First-principles data

With r²SCAN+U+rVV10, we obtain for AuMnBr6 (C2/m) a volume of 30.0 Å³/atom.

With r2SCAN, we obtain for SrRhGa3 (I4mm) a volume of 20.2 Å³/atom.

Calculations on C4H6MnO5 (Pna21) with r²SCAN+U+rVV10 yield a volume of 9.8 Å³/atom. When it is measured, the volume is 9.87 Å³/atom (293 K, diffraction).

With r2SCAN, we obtain for NbRu2Si (P4/mmm) a volume of 14.0 Å³/atom.

Calculations on Fe12La (I4/mmm) with r2SCAN yield a volume of 13.7 Å³/atom.

With r2SCAN, we obtain for Ga2Au2ZrCa (P-6m2) a volume of 20.2 Å³/atom.

With r2SCAN, we obtain for NbHfC2 (P4/mmm) a volume of 11.8 Å³/atom.

With r2SCAN, we obtain for Sc2Cu2Ra4O9 (Fmmm) a volume of 16.7 Å³/atom.

Calculations on EuAl2O7B2 (R32) with r2SCAN yield a volume of 13.9 Å³/atom.

Calculations on IrLaSb (P-62m) with r2SCAN yield a volume of 23.2 Å³/atom.

Calculations on Sn2PtLa (Immm) with r2SCAN yield a volume of 24.9 Å³/atom.

Calculations on Co3La2 (Immm) with r2SCAN yield a volume of 19.9 Å³/atom. When Co3La2 (Cmce) is measured, the volume is 19.59 Å³/atom (diffraction).

With r²SCAN+rVV10, we obtain for Cd2EuI6 (R-3m) a volume of 38.1 Å³/atom.

Calculations on Rb2CeF6 (Immm) with r2SCAN yield a volume of 18.7 Å³/atom.

With r2SCAN, we obtain for CrMn3Mg2S8 (C2/m) a volume of 19.2 Å³/atom.

Calculations on C2H6MnO6S (Fddd) with r²SCAN+U+rVV10 yield a volume of 9.0 Å³/atom. In experiments on it, the volume is 9.26 Å³/atom (291 K, diffraction).